1. In3PAs2 (Imm2), -1.6% biaxial strain in the (001) plane: HSE06 calculated energy gap 0.71 eV [experiment: unstrained In3PAs2 (alloy, F-43m): band gap = 0.7 eV (0 K, transmission edge and photoluminescence)]
2. high-temperature BaSiO₃, biaxially strained by -2.4% in the (001) plane: rigid-ion Morse (force field) strain energy Es 6.247 meV/atom, mean biaxial stress (tension positive) -2.563 GPa
3. RbRhSe₂ (R-3m): PBEsol frequency of the lowest Γ-point optical mode (negative values denote imaginary frequencies) 74.83 cm-1
4. TiRuSi (P-62m): SCAN DOS within ~0.2 eV of EF 0.562 states/eV per atom
5. Ga₆AlN₂As₅ (Cm), [010] axis strained uniaxially by -3.6%: GFN1-xTB (tight binding) atomic volume 19.6 Å³ per atom
6. Cd₂Zn₂S₃Se (R3m): HSE06 calculated energy gap 2.20 eV
7. Zr₂Pt₂Te₃Se₅ (Pm), [010] axis strained uniaxially by +0.8%: r²SCAN+rVV10 atomic volume 25.7 Å³ per atom
8. TaNbAu₈Ag₂ (P4/mmm): r²SCAN DOS within ~0.4 eV of EF 0.447 states/eV per atom
9. Hg₂MgSeTe₂ (P3m1), keeping the Hg₂CdSeTe₂ lattice: PET-MAD-S 1.6 (machine-learned potential) bulk modulus 37 GPa
10. ordered Ga₀.₈Al₀.₂P (R3m), biaxially strained by +1.6% in the (0001) plane: PET-OMAD-S+D3(BJ) (machine-learned potential) atomic volume 20.1 Å³ per atom
11. ordered Hf₁.₅Zr₀.₅C (Pm): SevenNet-l3i5 (machine-learned potential) atomic volume 17.1 Å³ per atom
12. Cd₂HgSe₂Te (Cm): Stillinger-Weber (force field) atomic volume 29.8 Å³ per atom
13. LiLuRhSb (F-43m), keeping the LiScRhSb lattice: PBEsol average electron effective mass 0.39 mₑ
14. Pb₃Zn₂Sn₃S₈ (Cm): PBEsol crystal density 6.250 g/cc, avg. NN distance rNN 2.668 angstrom, unit cell dimension a 26.66 angstrom, lattice constant b 3.886 angstrom, cell length c 7.047 angstrom, lattice angle β of the conventional cell 96.51 deg
15. rock salt PbTe: LDA G_VRH 29.87 GPa, polycrystalline Young's modulus (Hill) 74.52 GPa, single-crystal elastic constant C11 139.1 GPa, single-crystal elastic constant C12 4.21 GPa, single-crystal elastic constant C44 16.07 GPa, polycrystalline Poisson's ratio ν (Hill average) 0.247 [experiment: shear modulus = 22 GPa (cubic, 293 K, polycrystal average from single-crystal data), Young's modulus = 54.1 GPa (300 K, ultrasonic pulse-echo), C11 = 108 GPa (303.2 K, measured by Houston et al.), C12 = 7.7 GPa (300 K), C44 = 13.43 GPa (altaite, 298 K), Poisson's ratio = 0.26]
16. Mg₅Y (P4/mmm): r²SCAN unit cell dimension a 3.520 angstrom, cell length c 11.62 angstrom, crystal density 2.428 g/cc, avg. NN distance rNN 3.105 angstrom